Calculated properties

crystal & symmetry & system & lab value & functional & result \\
\hline
As$_2$SeTe$_2$ & No. 14 & temperature: 600, bands: hse06, carriers: electrons, doping: 19 & - & perturbation theory (r2SCAN) & electronic permittivity, as AMSET was given it 13.6 \\
AgScSe$_2$ & No. 166 & - & - & HSE06 & calculated band gap 1.88 eV \\
AsAu$_4$Ba$_8$P$_3$ & No. 221 & - & - & r2SCAN+rVV10 & density 7.06 g/cm³; energy above competing phases 27 meV/atom; cohesive energy 3.99 eV/atom \\
ordered PbSe$_{0.5}$S$_{0.5}$ & No. 166 & - & PbSe0.5S0.5 (alloy, Fm-3m): band gap = 0.33 eV (300 K) & HSE06 & calculated least direct gap 0.76 eV \\
Sc2O2Te & P-3m1 & temperature: 300 & - & Boltzmann equation in r2SCAN & mean width of the phonons, as a share of their frequency, at 300 K by the Boltzmann equation in r2SCAN 2.03 %; share of the lattice thermal conductivity that is tunnelling between modes at 300 K by the Boltzmann equation in r2SCAN 1.72 % \\
Al$_6$PdPt$_2$ & No. 164 & - & - & r2SCAN & contrast of the reflectance between polarisations at 532 nm 0 points \\
half-Heusler ErNiSb & No. 216 & - & - & r2SCAN & energy of formation -1.02 eV/atom \\
thallium tetrafluoroaluminate & No. 123 & - & - & HSE06 & calculated least direct gap 5.57 eV \\